First-principles data

LAK predicts that monoclinic NiPt3Si4 (Pm) ((010) biaxial strain, ε = -1%) has a density of electronic states g(E) within roughly 0.2 eV on either side of the Fermi level of 0.247 states/eV per atom.
PBE gives orthorhombic Cd7S2Se5 (Immm) (Immm chemical order, 29% hetero-pairs) a V/N of 22.8 Å³ per atom.
rVV10 gives rhombohedral SnGeSeTe (R3m) a length of lattice vector a of 4.287 angstrom, a lattice parameter c of 22.07 angstrom, a ρ_calc of 5.642 g/cm³ and an average nearest-neighbor distance ⟨dNN⟩ of 2.892 angstrom.
PBEsol gives Ce3ZrO8 (C2/c) (+1.2% biaxial strain in the (010) plane) a strain energy Es of 4.147 meV atom⁻¹ and an average in-plane normal stress (+ tensile, − compressive) of 4.274 GPa.
PET-OMat-S (machine-learned potential) predicts that trigonal PdCo (P3m1) (uniaxially strained by -1.2% along [0001]) has a V/N of 13.3 Å³ per atom.
BLYP predicts that GeTi (Pm-3m) has a density of electronic states g(E) within roughly 0.2 eV on either side of the Fermi level of 1.800 states/eV per atom and a mean carrier speed at the Fermi energy of 2.409 10⁵ m/s.
r2SCAN+rVV10 predicts that 2H-WS2 (P63/mmc) (+3% biaxial strain in the (0001) plane, other dimensions held) has a directionally averaged hole effective mass (harmonic mean) of 0.592 m_e, a strain energy Es of 30.27 meV atom⁻¹ and an average in-plane normal stress (+ tensile, − compressive) of 8.416 GPa. In experiments on WS2 (single layer, P63/mmc), the hole mass is 0.4 m_e (monolayer, film, 110 K, ARPES).
PET-OMat-S (machine-learned potential) predicts that trigonal Ti2ZrN3 (P-3m1) ((10-10) biaxial strain, ε = +1.5%) has a V/N of 10.7 Å³ per atom.